According to SevenNet-l3i5 (machine-learned potential), Al2Ga2GeO8 [No. 8] has a bulk modulus B_0 of 158 GPa.
According to SevenNet-l3i5 (machine-learned potential), GaWN2 [P63/mmc] has an average volume per atom of 11 Å³/atom.
When HfO2 (P21/c) is measured, a = 5.117, b = 5.175, c = 5.291 Å (on the paper's own axes) and the density is 10.108 g/cm³ (monoclinic, baddeleyite type, 298 K, X-ray density). According to GGA-PBEsol, monoclinic hafnium dioxide [No. 14] has an a of 5.075 angstrom, a cell parameter along the b axis of 5.154 angstrom, a c-axis lattice parameter of 5.249 angstrom, a mass density of 10.33 g/cm^3, an average nearest-neighbor distance ⟨d_NN⟩ of 2.062 angstrom and a β angle of the conventional unit cell of 99.57 °.
At the GGA-PBE level, Co3Ir3MoTa [No. 6] shows a formation enthalpy of -0.3 eV atom⁻¹.
At the GGA-PBE level, ScYLa2O6 [No. 6] shows an average volume per atom of 17 Å³/atom.
According to GGA-PBEsol, EuPbS2 [R-3m] (on the lattice of YbPbS2) has a magnetic moment of 1.8 μB/atom.
At the PBE+U level, Re2CoBa4O12 [No. 166] shows a formation enthalpy of -2.7 eV atom⁻¹.
Experiment gives Ni (Fm-3m) a volume of 10.94 Å³/atom (293 K, diffraction). At the LDA level, Ni [Fm-3m] shows an average volume per atom of 10 Å³/atom.
According to LDA, GaAl2In2Sb5 [No. 5] (remark: doubtful: it includes the strain energy of another functional's geometry) has a formation enthalpy of -0.1 eV atom⁻¹.
At the PET-OMat-S (machine-learned potential) level, ordered AlP0.4As0.6 [No. 160] (remark: without LO-TO splitting) shows an ω_max(Γ) of 439 cm-1.
At the r²SCAN+D3(BJ) level, Ga2InN3 [No. 119] (remark: doubtful) shows a static dielectric constant ε_0 of 11.
At the GLLB-SC level, Cs2HgCl4 (caesium tetrachloromercurate) [No. 4] (biaxial ε_∥ = +0.8%, (010) plane) (remark: doubtful) shows a harmonic mean of the directional hole effective masses of 1.669 m0.
At the PET-OMAD-S (machine-learned potential) level, elemental gallium-II [No. 220] (biaxial ε_∥ = +1%, (111) plane) shows an elastic strain energy of -2.019 meV/atom and a mean in-plane stress σ_∥ (positive = tensile) of -0.245 GPa.
When Cu (Fm-3m) is measured, the volume is 11.49 Å³/atom (180 K, diffraction). At the GGA-PBE level, fcc copper shows an average volume per atom of 12 Å³/atom.
Experiment gives CuCl (F-43m) a band gap of 3.4 eV (0 K). According to r²SCAN, CuCl [Fm-3m] has a calculated smallest direct gap of 2.627 eV.
According to GGA-PBE, AlGa2LuO6 [No. 146] (in the unit cell of ScGa2AlO6) has a calculated E_g of 3.5 eV.
At the GGA-PBEsol level, NiNa5SO2 [No. 123] (biaxial ε_∥ = +1%, (100) plane) shows an electronic density of states near the Fermi level (within about 0.2 eV) of 0.611 states/eV per atom, a spin polarization around the Fermi energy of -100 %, a largest atomic spin magnetic moment of 0.782 Bohr magnetons, an elastic strain energy of 1.064 meV/atom and a mean in-plane stress σ_∥ (positive = tensile) of 0.989 GPa.
According to SevenNet-l3i5 (machine-learned potential), Zr6NiTe2 [P-62m] (-2.4% biaxial strain in the (10-10) plane) has an elastic strain energy of 9.973 meV/atom and a mean in-plane stress σ_∥ (positive = tensile) of -3.218 GPa.
According to LDA, ZrMoSe4 [No. 187] (biaxial ε_∥ = -1%, (0001) plane) has an elastic strain energy of 2.581 meV/atom and a mean in-plane stress σ_∥ (positive = tensile) of -1.976 GPa.
At the GGA-PBE level, orthorhombic perovskite barium titanium oxide (uniaxial strain ∥ [100]: +4.5%) shows a distance from Ti to its farthest first-shell neighbor of 2.175 angstrom and a ⟨ε_⊥⟩ of -1.715 %.
According to r²SCAN+D3(BJ), MoWS2Se2 [No. 164] (uniaxial strain ∥ [1-100]: -1%) has an average volume per atom of 19 Å³/atom.
According to PBE+U, MnZnNa2F7 [No. 74] has an a of 7.232 angstrom, a cell parameter along the b axis of 10.50 angstrom and a c-axis lattice parameter of 7.740 angstrom.
At the MEAM (force field) level, Cu3Co [No. 166] ((11-20) biaxial strain, ε_∥ = -4.5%, ε_⊥ = 0) shows an elastic strain energy of 64.32 meV/atom and a mean in-plane stress σ_∥ (positive = tensile) of -22.07 GPa.
At the LDA level, delta-WN [P-6m2] (-0.8% uniaxial strain along [1-100]) shows a calculated E_g of 0.0 eV.